{"formula": "PtSb", "sg": "Fm-3m", "xc": "WC", "remark": "doubtful: it includes the strain energy of another functional's geometry", "formation enthalpy [eV atom⁻¹]": -0.26, "experiment": "PtSb (P63/mmc): formation enthalpy -105 kJ/mol (298.15 K, direct synthesis calorimetry)"}
{"formula": "TiSn3S4Te4", "sg": "R3m", "xc": "PET-OMat-S (machine-learned potential)", "remark": "without LO-TO splitting", "highest optical phonon frequency at Γ [cm⁻¹]": 326}
{"formula": "potassium antimonide", "sg": "No. 194", "case": "biaxially strained by +2% in the (0001) plane", "xc": "DFT-LDA", "remark": "without LO-TO splitting", "highest optical phonon frequency at Γ [cm⁻¹]": 140}
{"formula": "PdNi3Si4", "sg": "Pm", "case": "+1% uniaxial strain along [001]", "xc": "DFT (PBEsol)", "electronic density of states near the Fermi level (within about 0.2 eV) [states/eV per atom]": 0.298, "strain energy [meV atom⁻¹]": 0.656, "uniaxial stress σ (positive in tension) [GPa]": 1.262}
{"formula": "SiSn", "sg": "No. 186", "xc": "DFT-LDA", "bulk elastic modulus [GPa]": 66}
{"formula": "BaCa3O4", "sg": "No. 12", "xc": "DFT (PBE)", "m_h* (harmonic average over directions) [m0]": 0.979}
{"formula": "cubic boron arsenide", "sg": "No. 216", "xc": "rev-vdW-DF2", "mean atomic volume [A^3/atom]": 13.9, "experiment": "volume 13.63 Å³/atom (diffraction)"}
{"formula": "Ge2TeSe", "case": "free-standing 2D crystal", "xc": "RPBE", "remark": "doubtful", "electron affinity χ [eV]": 3.38}